First-principles data

At the PET-OMAD-S+D3(BJ) (machine-learned potential) level, I8Br3Cl in P1 shows a volume per atom of 35.6 Å³/atom. At the r²SCAN level, GeS₄Tl₂Zn in I4̄2m (remark: doubtful) shows an average electronic part of the relative permittivity of 7.044 and a directionally averaged long-wavelength refractive index of 2.654. At the r²SCAN level, BiGaInP in P3m1 shows a formation energy per atom of -0.17 eV atom⁻¹. At the r²SCAN level, AlInSc₄ in P6̄m2 shows a formation energy per atom of -0.43 eV atom⁻¹. At the r²SCAN level, CrWZr₄ in P4/mmm shows a formation energy per atom of 0.17 eV atom⁻¹. At the MS1 level, CSY₂ in R3m shows a formation energy per atom of -1.35 eV atom⁻¹. At the GGA-PBEsol level, CaSc₂Se₄ in I422 (with the lattice vectors of CaAl₂Se₄) shows a frequency of the lowest Γ-point optical mode (negative values denote imaginary frequencies) of 44.56 cm^-1. At the r²SCAN level, Sc2NbZn in P4/mmm shows an electronic density of states near the Fermi level (within about 0.2 eV) of 0.772 states/eV per atom and a mean carrier speed at the Fermi energy of 3.314 10⁵ m/s. According to rVV10, germanium monophosphide (GeP) in P3̄m1 (remark: without LO-TO splitting) has a highest Γ-point phonon frequency of 349 cm^-1. Measurements on GeP (C2/m) find a highest zone-centre phonon of 375 cm⁻¹ (single crystal, polarised Raman). According to HISS, Nb2Ta3 in C2/m has a volume per atom of 18.1 Å³/atom. At the r2SCAN+rVV10 level, ZrTiSnSe6 in P3m1 shows a volume per atom of 24.8 Å³/atom. According to BEEF-vdW, ZrTiPbN2 in Cmcm has a formation energy per atom of -0.88 eV atom⁻¹.